Experimentally, FeF2 (P42/mnm) has an ordered moment of 3.93 μB (rutile, single crystal, for Fe, high-energy nonresonant magnetic x-ray diffraction). Within PBE0, rutile-type FeF2 is found to have a calculated lowest direct band-gap energy E_dir of 4.690 eV and a maximum atom-resolved spin moment of 3.726 Bohr magnetons.